Simulation summary

## LiSH (Ama2)
DFT (PBEsol) results
volume: 15.2 Å³ per atom
expt.: volume 15.90 Å³/atom (diffraction)

## NiC2O4 (P21/c), neutral C vacancy, 28-atom cell
hybrid DFT (HSE06) results
remark: not the ground state
calculated widest gap near the Fermi level: 4.093 eV
calculated gap between filled and empty levels: 4.093 eV
net spin moment of the cell: 8 μB
largest spin moment on one atom: 1.762 μB

## Ti4CaSrBa2O12 (I4mm)
hybrid DFT (HSE06) results
calculated band gap: 3.26 eV

## cubic BiK3, neutral Cu in an interstitial position, K-rich case, periodic cell with 32 atoms
PET-OMat-S (machine-learned potential) results
formation energy: 1.22 eV

## BiBO3 (P21/c), As on the Bi site, substitution level 1/8
DFT (PBEsol) results
substitution energy: 0.84 eV

## CoRh2Se6 (C2/m), (110) facet, 3.6 Å thick film
DFT (r2SCAN) results
net magnetic moment: 0.16 μB per atom

## Pt9TaHf2 (P4/mmm)
DFT (r2SCAN) results
lattice constant a: 3.991 Å
lattice constant c: 12.01 Å

## gamma-Y2Si2O7, S on the O site (site 3 of 4), x_S = 7.14%
r²SCANh results
calculated widest gap near the Fermi level: 5.849 eV
calculated gap between filled and empty levels: 5.849 eV